compound; space group; functional; result; observed
BaAl2O7B2; R32, no. 155; DFT-r2SCAN; volume 14.9 Å³/atom; -
ZnMn4S5; R3m; r²SCAN+rVV10; theoretical band gap 2.10 eV; -
NiRh3Al3; R-3; DFT-r2SCAN; magnetic moment 0.00 μB/atom; -
cobaltic fluoride; Ibam, no. 72; r²SCANh; "theoretical least direct gap 2.88 eV; density 3.66 g/cm³"; CoF3 (R-3c): density = 3.9 g/cm³
CsRb2Bi; F-43m; r²SCAN+rVV10; formation energy -0.47 eV/atom; -
α-chromium(IV) fluoride; -; r²SCAN+U+rVV10; "density 3.57 g/cm³; energy above competing phases 10 meV/atom"; CrF4 (amorphous): density = 2.89 g/cm³
Y2GaGe2; P4/mbm; DFT-r2SCAN; "density 5.99 g/cm³; cohesive energy 4.56 eV/atom; states at Fermi level 0.411 per eV per atom"; -
Sn3Au2Mg; P-4m2, no. 115; DFT-r2SCAN; magnetic moment 0.00 μB/atom; -
Mn2LiHS2; I-4m2, no. 119; DFT-r2SCAN; magnetic moment 0.00 μB/atom; -
ScCN2Br; Pmma, no. 51; DFT-HSE06; theoretical least direct gap 3.27 eV; -
MnMgBaN2; P4/nmm, no. 129; DFT-r2SCAN; formation energy -0.71 eV/atom; -
cubic zirconium oxide sulfide; -; DFT-HSE06; magnetic moment 0.00 μB/atom; -
FeMnCu2S4; P-421m, no. 113; DFT-r2SCAN; volume 18.6 Å³/atom; -
ZrBaN2; R-3m, no. 166; DFT-HSE06; theoretical band gap 0.43 eV; ZrBaN2 (P4/nmm): band gap = 1.97 eV (polycrystal, optical absorption edge)
Ni(CN)2; C2/m; DFT-r2SCAN; theoretical band gap 1.69 eV; Ni(CN)2 (I41/amd): band gap = 2.0 eV (powder, diffuse reflectance edge)
delta-ATH; -; DFT-r2SCAN; magnetic moment 0.00 μB/atom; -
Rb2LiTlF6; Fm-3m; DFT-HSE06; "theoretical least direct gap 5.55 eV; theoretical band gap with spin-orbit coupling 5.53 eV; density 5.23 g/cm³; energy above competing phases 8 meV/atom"; -
Ba2PdTiO5; Pmm2; DFT-r2SCAN; magnetic moment 0.00 μB/atom; -
EuCO3; R-3c; r²SCAN+rVV10; "density 5.02 g/cm³; energy above competing phases 69 meV/atom; cohesive energy 6.10 eV/atom"; -
LiCuNbBr7; C2; r²SCAN+rVV10; magnetic moment 0.00 μB/atom; -
rhombohedral V4GaSe8; -; DFT-PBE; "largest atomic moment 1.42 μB; magnetisation 0.04 T"; saturation moment per atom = 0.06462 μB (rhombohedral lacunar spinel, single crystal, in a saturating field, SQUID magnetometry)
CsCuF4; P-62m; DFT-HSE06; "largest atomic moment 1.26 μB; magnetisation 0.00 T; lead of parallel spins over the best other order -134 meV per magnetic atom"; -
CeB3C3; Pm-3n; DFT-PBE; theoretical band gap 0.00 eV; -
SiH2S3; Cmc21; r²SCANh; formation energy -0.46 eV/atom; -
TiNbO2; R-3m; DFT-PBE; formation energy -2.27 eV/atom; -
ScCuCaS3; P21/m, no. 11; HSEsol; volume 18.9 Å³/atom; -
ZnMg2N2; I4/mmm, no. 139; AFQMC on cohesion (with the RPA's size correction); "cohesive energy by AFQMC 3.40 eV per atom; share of the cohesive energy that comes from correlation 53 %"; -
Ir4CoGd; P63/mmc, no. 194; DFT-r2SCAN; magnetic moment 0.00 μB/atom; -
celestine (strontium sulphate); -; G₀W₀@r²SCAN, before the exciton; theoretical band gap by G0W0, before the exciton 9.64 eV; -
In4Ba5Te4S7; Imm2, no. 44; r²SCAN+rVV10; magnetic moment 0.00 μB/atom; -
W2Sc; Fd-3m, no. 227; DFT-PBE; volume 18.6 Å³/atom; -
LiAgZn2F6; Immm; DFT-r2SCAN; "density 5.19 g/cm³; energy above competing phases 39 meV/atom; cohesive energy 3.65 eV/atom"; -